Calculated properties

In2AsSb (No. 156) by PBE+D3 => atomic volume 32.6 A^3/atom
Mg3ZnSi4N8 (No. 1) by GGA-PBEsol => atomic volume 10.6 A^3/atom
InGaS2 (No. 31) by GGA-PBEsol => atomic volume 21.3 A^3/atom
Pt6Ge2Si (No. 174) by GGA-PBEsol => atomic volume 14.9 A^3/atom
B20 nickel monosilicide (No. 198) by r2SCAN meta-GGA => atomic volume 11.1 A^3/atom [expt.: NiSi (Pnma): volume = 12.09 Å³/atom (diffraction)]
GeSiO4 (P-421m) by GGA-PBEsol => atomic volume 8.6 A^3/atom
Cd2Zn2Te3Se (No. 160) by DFT-LDA => atomic volume 28.6 A^3/atom
CaCl2-type calcium bromide by PET-MAD-S 1.6 (machine-learned potential) => atomic volume 33.0 A^3/atom [expt.: volume = 32.74 Å³/atom (diffraction)]
FeSO4F (No. 15) by SevenNet-0 (machine-learned potential) (remark: not the ground state) => atomic volume 12.5 A^3/atom
PdTeS (Pca21) by GGA-PBEsol => atomic volume 21.3 A^3/atom
SnTiSiO6 (P1) by MACE-MPA-0 (machine-learned potential) => atomic volume 16.8 A^3/atom
SnPb3Ge4Si4 (No. 8) by r2SCAN meta-GGA => atomic volume 26.7 A^3/atom
Ta5NbC3N3 (No. 38) by PET-OMAD-S (machine-learned potential) => atomic volume 11.6 A^3/atom
AgAl5 (C2/m) by MACE-MPA-0 (machine-learned potential) => atomic volume 16.6 A^3/atom
InGaNSb (No. 156) by GGA-PBEsol => atomic volume 21.4 A^3/atom
Bi2Te2Se (R-3m) by SevenNet-l3i5+D3(BJ) (machine-learned potential) => atomic volume 31.7 A^3/atom